DFT results

Nb2Zn (space group No. 129) by HSEsol (remark: without LO-TO splitting) -> highest Γ-point phonon frequency 225 cm⁻¹
Y3PdZn2 (space group P-3m1) by PBEsol -> resistivity–mean free path product in the basal plane 16.62 10⁻¹⁶ Ω m², ρ0 × λ (∥ c) 20.21 10⁻¹⁶ Ω m², isotropic Poisson ratio (VRH) 0.298, aggregate compressional wave velocity VP 4.405 km s⁻¹, transverse sound velocity vt of the polycrystalline aggregate 2.364 km s⁻¹, Debye temperature derived from elastic moduli 283.0 K
NbNi3 (space group Pmmn) by r2SCAN -> electronic density of states near the Fermi level (within about 0.2 eV) 0.627 states/eV per atom
MoV2S6 (space group No. 148), with the lattice vectors of MoSn2S6 by r2SCAN+rVV10 -> magnetic moment 0.4 μ_B/atom
tetragonal AgInS2, [100] axis strained by +2%, remaining dimensions unchanged by HISS -> calculated VBM–CBM gap 2.1 eV; vs experimental value: unstrained AgInS2 (I-42d): band gap 1.87 eV (300 K)
Y4HfZrN6 (space group No. 12), biaxially strained by -3.6% in the (001) plane by r2SCAN -> electronic density of states near the Fermi level (within about 0.4 eV) 0.181 states/eV per atom, strain energy 51.62 meV per atom, ⟨σ∥⟩ (tension positive) -17.89 GPa
In2S (space group No. 63), biaxially strained by -3% in the (001) plane by HSE06 -> calculated VBM–CBM gap 0.0 eV
ordered Na0.6Li0.4I (space group No. 44) by PBEsol+D3(BJ) -> me* 0.28 mₑ
Y4ZnAl3 (space group No. 123) by PBEsol -> atomic volume 22 Å3/atom
Sr2AuAs (space group No. 166) by MACE-MPA-0 (machine-learned potential) -> elastic constant C44 17.68 GPa, isotropic Poisson ratio (VRH) 0.321, aggregate compressional wave velocity VP 2.917 km s⁻¹, transverse sound velocity vt of the polycrystalline aggregate 1.497 km s⁻¹, Debye temperature derived from elastic moduli 156.0 K
matlockite-type BaFI by PBEsol -> ε(0) 10; vs experimental value: static permittivity 8.8
Sc2OSeF2 (space group No. 166), with the lattice vectors of Lu2OSeF2 by PBEsol -> lowest ω_opt(Γ) (< 0 if imaginary) 57.03 cm⁻¹, ⟨ε∞⟩ 6.720, long-wavelength refractive index n∞ averaged over polarisation directions 2.592